DFT results

SrPdAuSi2 [I-4m2, #119], uniaxially strained by +2.4% along [110] / r2SCAN+SOC / density of states within about 0.2 eV of the Fermi level 0.408 states/eV per atom / energy relative to the unstrained cell 2.697 meV/atom / uniaxial stress, positive in tension 1.883 GPa
Al3Ga5Si4O20 [P1, #1] / r2SCAN meta-GGA / density 3.963 g/cm³ / mean distance to the nearest neighbour 1.712 Å / lattice constant a 5.667 Å / lattice constant b 7.928 Å / lattice constant c 8.038 Å / mean distance from Al to its 5 nearest neighbours 1.884 Å
CdHgSTe [Pm, #6] / HSE06 hybrid DFT / calculated band gap 0.6 eV
Hf2AlN [C2/m, #12] / optB88-vdW / density of states within about 0.4 eV of the Fermi level 0.347 states/eV per atom
Fe2Co [P-3m1, #164], under biaxial strain of +1.5% in the (0001) plane / DFT-LDA / calculated band gap 0.0 eV
In3Ga3Sb2AsP3 [Cm, #8] / r2SCAN meta-GGA / volume 26 Å³/atom
SiSe2 [P21/c] / MACE-MPA-0+D3(BJ) (machine-learned potential) / highest zone-centre vibration of the computed cell 417.2 cm⁻¹
CoCuAg8 [Cmmm] / EAM (force field) (remark: not the ground state; without LO-TO splitting) / highest zone-center phonon 204 cm-1
beta-tin [I41/amd, #141], uniaxially strained by +1.5% along [110] / DFT (PBEsol) / density of states within about 0.2 eV of the Fermi level 0.473 states/eV per atom / mean Fermi velocity 12.86 10⁵ m/s / Drude plasma energy (mean over directions) 9.123 eV / resistivity times mean free path, ρλ (mean over directions) 8.293 10⁻¹⁶ Ω m² / energy relative to the unstrained cell 0.876 meV/atom / uniaxial stress, positive in tension 0.686 GPa
CsPdI3 [C2/m] / r2SCAN meta-GGA (remark: without LO-TO splitting) / highest zone-center phonon 214 cm-1
Sc2InAl3N6 [Pm, #6] / G0W0+BSE / refractive index at 589 nm with excitons 2.652
MgMnSe2 [Cm, #8] / HSE06 hybrid DFT (remark: not the ground state) / electron effective mass 0.17 m_e
NbV2SiC4 [P3m1, #156] / r2SCAN meta-GGA / formation energy 0.0 eV/atom
L10 MnNi [P4/mmm, #123] / HISS / magnetic moment 2.5 μB/atom
La2ZnSi [Amm2, #38] / PET-OMAD-S (machine-learned potential) / formation energy -0.5 eV/atom
La2CuNiSb2 [P-6m2] / r2SCAN meta-GGA / resistivity times mean free path, ρλ (along c) 45.22 10⁻¹⁶ Ω m²
Al2BSb3 [I-4m2, #119] / DFT-LDA / lowest optical phonon at the zone centre (negative if imaginary) 54.09 cm⁻¹
InAlN2 [R-3m, #166], under biaxial strain of +0.8% in the (11-20) plane / PBEsol on HSE06 bands + spin-orbit coupling / electron mobility at 300 K (mean over directions) 1138 cm²/(V s) / electron mobility at 300 K (in the strained plane, on average) 1175 cm²/(V s) / electron mobility at 300 K (normal to the strained plane) 1065 cm²/(V s) / hole mobility at 300 K (mean over directions) 62.12 cm²/(V s) / hole mobility at 300 K (in the strained plane, on average) 68.29 cm²/(V s) / hole mobility at 300 K (normal to the strained plane) 49.79 cm²/(V s)
CdZn2SeTe2 [P2, #3], uniaxially strained by +2.4% along [010] / PET-OMAD-S (machine-learned potential) / energy relative to the unstrained cell 2.840 meV/atom / uniaxial stress, positive in tension 1.493 GPa
NbRu2Fe [I4/mmm, #139] / DFT (PBEsol) (remark: doubtful: the average over energy may be far from the value at the Fermi level itself, and can even change the other way) / density of states within about 0.4 eV of the Fermi level 0.798 states/eV per atom
ScInGa2N4 [P2/m, #10], uniaxially strained by +3% along [001] / PBEsol on HSE06 bands + spin-orbit coupling (remark: doubtful) / electron mobility at 300 K (mean over directions) 293.6 cm²/(V s) / electron mobility at 300 K (along the stress) 328.9 cm²/(V s) / electron mobility at 300 K (across the stress, on average) 276.0 cm²/(V s) / hole mobility at 300 K (mean over directions) 74.33 cm²/(V s) / hole mobility at 300 K (along the stress) 66.62 cm²/(V s) / hole mobility at 300 K (across the stress, on average) 78.18 cm²/(V s)
In2AlAs3 [Cm] / DFT (PBEsol) / mean distance from the As site to its first shell of neighbours 2.980 Å
RbZnLuBr6 [P312, #149] / r2SCAN meta-GGA (remark: without LO-TO splitting) / highest zone-center phonon 184 cm-1
Sr2InTaO6 [C2/m, #12] / MACE-MPA-0 (machine-learned potential) / volume 14 Å³/atom [observed: volume = 13.61 Å³/atom (diffraction)]